Calculated properties

- InTe, sheet: HSE06 computed smallest direct gap 2.460 eV
- Ge2As2Te5 (P-3m1): GW (G0W0@PBE) computed smallest direct gap 0.471 eV
- rorisite (CaFCl) (P4/nmm), +3.6% biaxial strain in the (100) plane: PBE0@PBE computed smallest direct gap 7.931 eV
- ordered Ge0.125Si0.875C (P3m1), +2% strain along [0001], no Poisson relaxation: rVV10 computed smallest direct gap 3.429 eV
- o-HfO2 (Pca2_1), under biaxial strain of +2% in the (001) plane: SCAN computed smallest direct gap 5.195 eV; vs expt.: unstrained HfO2 (monoclinic, P21/c): smallest direct gap 5.61 eV (powder, 300 K, diffuse reflectance)
- willemite-II Si3N4: LDA computed smallest direct gap 4.066 eV; vs expt.: Si3N4 (Fd-3m): band gap 4.85 eV (powder, soft X-ray emission and absorption)
- LaLuAl2O6 (I-42m), under biaxial strain of +2% in the (001) plane: r²SCAN computed smallest direct gap 4.539 eV
- Zn2ZrTiO6 (C2/m), +2% biaxial strain in the (001) plane, other dimensions held: HSEsol computed smallest direct gap 4.072 eV